DFT results

Formula, Space group, Case, Functional, Result, experimental value
β-FeB, Pnma, -, RPBE, heat of formation -0.3 eV atom⁻¹, formation enthalpy -71.13 kJ/mol (298 K)
Zr2SnC MAX phase, P63/mmc, -, optB88-vdW, cell volume per atom 18 A^3/atom, -
Mn2O3, Pbca, -, r2SCANh, local spin moment on Mn 3.36 μ_B, "ordered moment 3.5 μB (for Mn, 2 K, neutron powder diffraction)"
LaSbS2Br2, P21/c, structure from r2SCAN with the rVV10 vdW correction, "r2SCAN+rVV10 with independent particles and HSE06's gap, where absorption reaches 1 per μm", "calculated E_g,opt 3.09 eV", -
full-Heusler Co2FeGa, -, -, PBE0, local spin moment on Co 1.53 μ_B; local spin moment on Fe 3.20 μ_B, -
Sr3Cu2Sc2O5S2, I4/mmm, -, r2SCAN, a-axis length 4.068 Å; c-axis lattice parameter 25.936 Å, "a = 4.07, c = 26.02 Å (powder X-ray diffraction)"
Na3MoO4Cl, P4/nmm, -, B3LYP, calculated direct gap E_g^dir 6.24 eV, -
hexagonal Na3Sb, P63/mmc, -, PBEsol, a-axis length 5.314 Å; c-axis lattice parameter 9.449 Å, a = 5.366 Å